Calculated properties

Crystal	Symmetry	Functional	Result	measured
orthorhombic Ba₂YbCu₃O₇	-	r2SCAN	atomic volume 13.1 A^3/atom	-
orthorhombic iron(III) fluoride	Cmcm	r²SCAN+U	volumetric mass density 3.45 g cm⁻³; formation energy with respect to competing phases 93 meV per atom	FeF3 (D0_12, R-3c): density 3.52 g/cm³
ilmenite-type lithium metaarsenate	-	r2SCAN	atomic volume 9.5 A^3/atom	volume 9.48 Å³/atom (diffraction)
monoclinic LaTiO₃Se	C2/m	PBE	net magnetic moment μ 0.00 μ_B/atom	-
tetragonal Cu₂MgI₄	I-42m	r²SCAN+rVV10	atomic volume 31.6 A^3/atom	-
tetragonal MnIrZn	I4mm	r2SCAN	volumetric mass density 12.54 g cm⁻³; atomization energy per atom 4.28 eV per atom; density of states at the Fermi level 0.286 per eV per atom	-
rhombohedral CsGeCl3	R3m	r2SCAN	volumetric mass density 3.20 g cm⁻³; formation energy with respect to competing phases -41 meV per atom; atomization energy per atom 3.23 eV per atom	CsGeCl3 (hexagonal): density 3.15 g/cm³ (298 K)
cubic AgTaXe₂I₆	Fm-3m	HSE06	computed band gap E_g 1.85 eV	-
hexagonal YZnSn	P6₃/mmc	r2SCAN	ΔH_f -0.69 eV per atom	-
orthorhombic cadmium arsenide	Cmcm	r²SCAN+rVV10	ΔH_f -0.12 eV per atom	Cd3As2 (tetragonal, I41/acd): formation enthalpy -9.1 kcal/mol (298 K)
CoTi2O4	C2/m	r²SCAN+U	volumetric mass density 4.65 g cm⁻³; formation energy with respect to competing phases 193 meV per atom	-
trigonal BiFeTeO₆	P-31c	r²SCAN+U	atomic volume 13.1 A^3/atom	-